First-principles data

1. BaAgBi(0001) surface (P6<sub>3</sub>/mmc), terminated by half a layer of Ba, with AgBi beneath: r²SCAN+rVV10 scalar surface stress ½ Tr f (positive if tensile) 0.0 N/m
2. aluminum nitride, Pt<sub>Al</sub> defect: r²SCAN with HSE06 band edges N<sub>unpaired</sub> (q = -3) 0.00
3. Ag<sub>2</sub>MgSiSe<sub>3</sub>S (Cm), F<sub>Se</sub> defect, site 4b at 0.11 0.23 0.71: r²SCAN with HSE06 band edges emission bandwidth at 300 K for hole capture by a center of charge -1 0.45 eV
4. cobalt(II) hydroxide(1 1 0) surface (C2/m), OH-terminated, with Co beneath, from the bulk band edges: r²SCAN+U+rVV10 CBM depth below vacuum 1.35 eV
5. zinc(II) oxide, Li<sub>Zn</sub>–Si<sub>Zn</sub> center: HSE06 hybrid DFT (remark: shallow levels aren't counted) stable charge state for all Fermi levels in the gap 1 e
6. ZrVGe (I4/mmm), (101) surface, ending in half a plane of V over Zr: r2SCAN meta-GGA scalar surface stress ½ Tr f (positive if tensile) 1.1 N/m
7. alpha-bismuth(III) oxide: r2SCAN meta-GGA V/N 16.7 A^3/atom [measured: volume 16.47 Å³/atom (diffraction)]
8. GdY<sub>7</sub>O<sub>12</sub> (I2<sub>1</sub>2<sub>1</sub>2<sub>1</sub>), neutral Va<sub>Y</sub> defect, site 4a at 0.78 0 0.25, Y-rich: r2SCAN meta-GGA formation energy E<sub>f</sub> 13.78 eV